DFT results

* PbSn (Pm-3m, no. 221): PBEsol DOS within ~0.2 eV of EF 0.591 states/eV per atom, average vF 11.99 10⁵ m/s, energy relative to the P2/c phase -21.06 meV per atom
* A15 Mo3Ga (Pm-3n), -1.5% uniaxial strain along [001]: PBE DOS within ~0.2 eV of EF 0.454 states/eV per atom, energy difference ΔE with respect to the unstrained lattice 4.315 meV per atom, σ_uniaxial (tensile > 0) -5.824 GPa
* C11b Ge2Mo, sheared by +3.6% between the [100] and [001] axes: r2SCAN+rVV10 DOS within ~0.2 eV of EF 0.165 states/eV per atom, average vF 4.232 10⁵ m/s
* D022 TaPd3 (I4/mmm): PBEsol DOS within ~0.2 eV of EF 0.356 states/eV per atom, average vF 5.331 10⁵ m/s, ħω_p (directional average) 4.479 eV, in-plane Drude plasma frequency 4.665 eV, unscreened plasma frequency along c 4.081 eV, ⟨ρλ⟩ (orientational average) 14.80 10⁻¹⁶ Ω m²
* NNb (Fm-3m, no. 225): PW91 (remark: doubtful) DOS within ~0.2 eV of EF 0.459 states/eV per atom
* AgY (Pm-3m, no. 221): PBE DOS within ~0.2 eV of EF 0.660 states/eV per atom, average vF 5.394 10⁵ m/s, polycrystalline shear modulus in the Voigt-Reuss-Hill approximation 27.66 GPa, E_VRH 72.88 GPa, stiffness matrix element C11 93.32 GPa, stiffness matrix element C12 53.28 GPa; vs measured: C11 102.4 GPa (300 K, experiment quoted from Morris et al. 2004), C12 54 GPa (300 K, experiment quoted from Morris et al. 2004)
* AgAl3Ni (R3m, no. 160): PBE DOS within ~0.2 eV of EF 0.493 states/eV per atom, ħω_p (directional average) 6.803 eV, in-plane Drude plasma frequency 6.656 eV, unscreened plasma frequency along c 7.087 eV, ⟨ρλ⟩ (orientational average) 8.984 10⁻¹⁶ Ω m², bulk resistivity × MFP, basal plane 8.956 10⁻¹⁶ Ω m²
* AuGe2Sc2Zn (Pmm2, no. 25): vdW-DF DOS within ~0.2 eV of EF 0.528 states/eV per atom
* GaNaSSe, freestanding sheet: PBEsol+D3(BJ) DOS within ~0.2 eV of EF 1.150 states/eV per atom
* NaLiFe2P2 (P4mm), +1% biaxial strain in the (001) plane, other dimensions held: revPBE DOS within ~0.2 eV of EF 0.436 states/eV per atom
* As2AuCo (P-3m1, no. 164), -1.5% equibiaxial strain in (10-10): PBE DOS within ~0.2 eV of EF 0.685 states/eV per atom, average vF 4.122 10⁵ m/s, energy difference ΔE with respect to the unstrained lattice 2.644 meV per atom, average in-plane normal stress (+ tensile, − compressive) -1.756 GPa
* ordered Ta0.6Nb0.4N (Amm2, no. 38), +1% biaxial strain in (001), no Poisson relaxation: PBEsol DOS within ~0.2 eV of EF 0.058 states/eV per atom, energy difference ΔE with respect to the unstrained lattice 5.814 meV per atom, average in-plane normal stress (+ tensile, − compressive) 8.547 GPa
* RuCoSi4 (R-3m), at 1.5 GPa: LAK DOS within ~0.2 eV of EF 0.272 states/eV per atom
* As2Se3V3 (P-62m, no. 189): PBE DOS within ~0.2 eV of EF 0.671 states/eV per atom, spin polarisation in the vicinity of the Fermi level 43.57 %, largest local magnetic moment (spin contribution) 1.174 μB
* orthorhombic PtSi (Pnma, no. 62), -1.2% equibiaxial strain in (001): TPSS DOS within ~0.2 eV of EF 0.250 states/eV per atom
* LaCd4 (I4/mmm), +5.4% shear strain between [100] and [001]: PBEsol DOS within ~0.2 eV of EF 0.727 states/eV per atom, energy difference ΔE with respect to the unstrained lattice 6.105 meV per atom, shear stress component 1.500 GPa
* RuIr (P-6m2), -2% biaxial strain in the (0001) plane: rev-vdW-DF2 DOS within ~0.2 eV of EF 0.912 states/eV per atom, average vF 5.627 10⁵ m/s, energy difference ΔE with respect to the unstrained lattice 27.80 meV per atom, average in-plane normal stress (+ tensile, − compressive) -16.61 GPa
* ordered TaNbCTe0.5S0.5 (Pmm2, no. 25), +2% uniaxial deformation along [010]: SCAN DOS within ~0.2 eV of EF 0.277 states/eV per atom
* antiperovskite InLa3N (Pm-3m, no. 221), -3% biaxial strain in (001), no Poisson relaxation: r2SCAN DOS within ~0.2 eV of EF 0.441 states/eV per atom, energy difference ΔE with respect to the unstrained lattice 28.54 meV per atom, average in-plane normal stress (+ tensile, − compressive) -5.959 GPa
* Mo3NbW2 (Cmm2, no. 35), -3% equibiaxial strain in (010): r2SCAN+rVV10 DOS within ~0.2 eV of EF 0.474 states/eV per atom
* B1 InP: PBE DOS within ~0.2 eV of EF 0.549 states/eV per atom, average vF 7.161 10⁵ m/s, polycrystalline shear modulus in the Voigt-Reuss-Hill approximation 35.60 GPa, E_VRH 91.97 GPa, energy difference ΔE with respect to the zincblende phase 240.2 meV per atom, Poisson's ratio (Voigt–Reuss–Hill average) 0.292; vs measured: InP (F-43m): Young's modulus 89 GPa, Poisson's ratio 0.36; InP (zincblende, F-43m): shear modulus 36.5 GPa (isotropic polycrystal average)
* CuO (P4_2/mnm, no. 136): LDA DOS within ~0.2 eV of EF 0.965 states/eV per atom
* PtTe (R-3m, no. 166), -3.6% equibiaxial strain in (10-10): rev-vdW-DF2 DOS within ~0.2 eV of EF 0.493 states/eV per atom, average vF 7.929 10⁵ m/s, energy difference ΔE with respect to the unstrained lattice 17.38 meV per atom, average in-plane normal stress (+ tensile, − compressive) -3.384 GPa
* ordered Zr0.5Ti0.5Si2 (Amm2, no. 38), +1% equibiaxial strain in (001): PBE DOS within ~0.2 eV of EF 0.249 states/eV per atom, energy difference ΔE with respect to the unstrained lattice 2.731 meV per atom, average in-plane normal stress (+ tensile, − compressive) 2.885 GPa
* Co3Si4Ti2 (P-3m1, no. 164), lattice fixed to that of Co3V2Si4: r2SCAN DOS within ~0.2 eV of EF 0.606 states/eV per atom
* CoNiCu2 (Pmm2), +1% uniaxial strain along [100]: PBE DOS within ~0.2 eV of EF 0.908 states/eV per atom, spin polarisation in the vicinity of the Fermi level -56.72 %, largest local magnetic moment (spin contribution) 1.788 μB, energy difference ΔE with respect to the unstrained lattice 0.512 meV per atom
* Ba2CrReO6 (Fm-3m): LDA (VWN) (remark: doubtful) DOS within ~0.2 eV of EF 0.286 states/eV per atom, spin polarisation in the vicinity of the Fermi level -92.35 %, largest local magnetic moment (spin contribution) 2.047 μB
* YScPb (I4/mmm), -1.5% biaxial strain in the (001) plane: PBE DOS within ~0.2 eV of EF 1.361 states/eV per atom, energy difference ΔE with respect to the unstrained lattice 5.109 meV per atom, average in-plane normal stress (+ tensile, − compressive) -1.966 GPa
* GaHg2Pb2Pt (R-3m, no. 166), sheared by +4.5% between the [0001] and [11-20] axes: PBEsol DOS within ~0.2 eV of EF 0.382 states/eV per atom
* OsS6Sr2Ti (I4/m, no. 87): LAK DOS within ~0.2 eV of EF 0.556 states/eV per atom
* Fe5Co3 (Cmmm): LAK DOS within ~0.2 eV of EF 0.368 states/eV per atom, spin polarisation in the vicinity of the Fermi level -38.98 %, largest local magnetic moment (spin contribution) 2.897 μB
* Ir3Mn2Ni3 (P4mm, no. 99): r2SCAN DOS within ~0.2 eV of EF 0.707 states/eV per atom, spin polarisation in the vicinity of the Fermi level 23.85 %, largest local magnetic moment (spin contribution) 3.423 μB